Simulation summary

When dinickel germanide (P6_3/mmc) is calculated with vdW-DF-C09, the computed energy band gap is 0.00 eV.

We ran B3LYP on AlLuLa2O6 (I4/m) and found that its computed energy band gap is 5.18 eV.

When potassium trichloride (R-3m) is calculated with GW (G0W0 from PBE), the computed energy band gap is 5.73 eV.

We ran r2SCAN on NbW3Se8 (Pmm2) and found that its computed energy band gap is 0.00 eV.

When Mo2As2P (Amm2) is calculated with HSE06, the computed energy band gap is 0.00 eV.

When Ba5Ga5Sn (P-6m2) (+3.6% biaxial strain in the (0001) plane, other dimensions held) is calculated with SG4, the computed energy band gap is 0.00 eV.

We ran HISS on Li4H16As3PC4O12 (P1) and found that its computed energy band gap is 7.56 eV.

When CdPb4S2Te3 (Cm) (at a pressure of 4 GPa) is calculated with SCAN+rVV10, the computed energy band gap is 0.38 eV.

When Pb5SnS5Te (P3m1) (-1.5% biaxial strain in the (0001) plane) is calculated with HSE03 (remark: doubtful: the gap is so narrow that the bands may be crossed or inverted), the computed energy band gap is 0.13 eV.

When MgBePbGeAs4 (C2) (on the lattice of MgBeSnPbAs4) is calculated with evGW0@r2SCAN (remark: doubtful), the computed energy band gap is 0.36 eV.

We ran r2SCAN on Cu4AuRh (Pmmm) (under biaxial strain of -1.5% in the (001) plane) and found that its computed energy band gap is 0.00 eV.

We ran PBEsol+DMFT on Hf4FeIr3 (I4/mmm) and found that its computed energy band gap is 0.00 eV.

We ran PBEsol on HfTa3O8 (P2/c) and found that its computed energy band gap is 0.00 eV.

We ran r2SCAN0 on Be2SrNa2F8 (R-3m) and found that its computed energy band gap is 10.68 eV.

We ran HSE06+D3 on carbon tetrafluoride phase II (at a pressure of 1.5 GPa) and found that its computed energy band gap is 12.19 eV.

We ran HSE06 on PbZrSr2O6 (Pmma) and found that its computed energy band gap is 3.34 eV.

We ran EV93 on SnPdCu2 (R3m) (at a pressure of 2.5 GPa) and found that its computed energy band gap is 0.00 eV.

We ran HSE06 on MoNb2O8 (Cmm2) (under biaxial strain of +3% in the (001) plane) and found that its computed energy band gap is 2.41 eV.

We ran ωB97X on zircon-type lanthanum vanadate (uniaxially strained by +2% along [100]) and found that its computed energy band gap is 9.54 eV. When LaVO4 (P21/c) is measured, the optical gap is 3.4 eV (roughly, from a Tauc plot that assumes an indirect gap, at room temperature, by diffuse reflectance, on a polycrystal).

We ran r2SCAN on CsOsBr6 (R-3m) (at 4 GPa) (remark: doubtful: the gap is so narrow that the bands may be crossed or inverted) and found that its computed energy band gap is 0.12 eV.

When GeBiSbSe4 (Pm) (Pm ordering, 67% unlike pairs) is calculated with sX-LDA, the computed energy band gap is 0.34 eV.

When TaVSiC3 (P3m1) (uniaxially strained by +1% along [1-100]) is calculated with HSE06, the computed energy band gap is 0.00 eV.

We ran HSE06 on Al5N2As3 (R3m) (cell parameters taken from Ga5N2As3) and found that its computed energy band gap is 0.00 eV.

When Hf2PbSrO6 (Pmma) (Pmma ordering, 67% unlike pairs) is calculated with PBE0, the computed energy band gap is 5.28 eV.

When wurtzite-derived beryllium silicon nitride (ε_biax = -1.5% in the (010) plane, all other strains zero) is calculated with LDA, the computed energy band gap is 4.95 eV.

We ran HSE06 on A-type gadolinium oxide (ε_biax = +1.5% in the (10-10) plane, all other strains zero) (remark: doubtful: the k-points may have missed a band edge, or a crossing of bands) and found that its computed energy band gap is 5.47 eV. In experiments on unstrained Gd2O3 (cubic, Ia-3), the band gap is 5.4 eV.

When AuCu (Pm-3m) is calculated with sX-LDA, the computed energy band gap is 0.00 eV.

When PbBa4O5 (I4) is calculated with DD-RSH-CAM, the computed energy band gap is 4.08 eV.

When Nb3Pd2 (I4/mmm) is calculated with HSE03, the computed energy band gap is 0.00 eV.

When C14H16Ag2N6O8 (P-1) is calculated with HSE06+D3(BJ), the computed energy band gap is 4.28 eV.

We ran HISS on NiRhVTa5 (P1) and found that its computed energy band gap is 0.00 eV.

We ran LDA on CoIr3 (I4/mmm) (uniaxially strained by -2% along [001]) and found that its computed energy band gap is 0.00 eV.